Simulation summary

Q: What does DFT (r2SCAN) give for TiAl2 in Cmmm (+1.5% biaxial strain in the (100) plane)?
A: The volume is 16 Å^3/atom.
In experiments on unstrained TiAl2 (Cmmm), the volume is 16.09 Å³/atom (diffraction).

Q: What does MACE-MPA-0+D3(BJ) (machine-learned potential) give for C4H6Cl10Ge4 in P-1?
A: The volume is 21 Å^3/atom.